Computed values

Formula; Space group; Theory; Formation energy per atom [eV per atom]; experimental value
tetragonal Hg2CuBS4; No. 82; r2SCAN meta-GGA; -0.31; -
monoclinic BaHfP2O8; No. 12; HSE06 hybrid DFT; -3.00; -
monoclinic Ni4Li3SbO8; No. 12; r2SCAN+U; -1.65; -
half-Heusler PtYSb; -; HSEsol; -1.45; -
hexagonal Zn3Mg2Sr; No. 191; r2SCAN meta-GGA; -0.15; -
hexagonal GdO3H3; -; r2SCAN meta-GGA; -2.06; -
inverse Heusler AlFeCo2; No. 216; r2SCAN meta-GGA; -0.17; AlFeCo2 (alloy, Pm-3m): formation enthalpy -90 kJ/mol (298 K, high-temperature direct synthesis calorimetry)
Y2ZrPd3Al3; Amm2; r2SCAN meta-GGA; -0.85; -
orthorhombic V2MgO5; No. 63; PBE0; -2.74; -
InGa2P3; Imm2; r2SCAN+rVV10; -0.44; -
monoclinic AuSe2; No. 11; HSE06 hybrid DFT; -0.04; -
hexagonal MoNbTe4; No. 187; r2SCAN+rVV10; -0.40; -
rhombohedral GaHgSbTe; No. 160; HSE06 hybrid DFT; -0.26; -
KCrSnS4; Pm; r2SCAN meta-GGA; -1.00; -
rhombohedral Sn4AgSe8; No. 166; r2SCAN+rVV10; -0.41; -
K2MoO4; C2/m; r2SCAN meta-GGA; -2.28; formation enthalpy -1498.7 kJ/mol (298 K)
orthorhombic Ti3GeO; No. 63; r2SCAN meta-GGA; -1.54; -
Sr5Sb2O2; Ima2; r2SCAN+rVV10; -2.04; -
AgTa3O8; Ibam; r2SCAN meta-GGA; -2.73; -
lime (CaO); -; r2SCAN0; -3.21; formation enthalpy -635 kJ/mol (298 K, Kubaschewski thermochemical tables)
tetragonal Zr8Mg; No. 139; r2SCAN meta-GGA; 0.05; -
orthorhombic CuS; No. 63; r2SCAN+rVV10; -0.28; CuS (covellite, P63/mmc): formation enthalpy -53.1 kJ/mol (298.15 K)
cubic ZnPdY4; No. 216; r2SCAN meta-GGA; -0.43; -
orthorhombic NiNdSi3; No. 65; r2SCAN meta-GGA; -0.67; -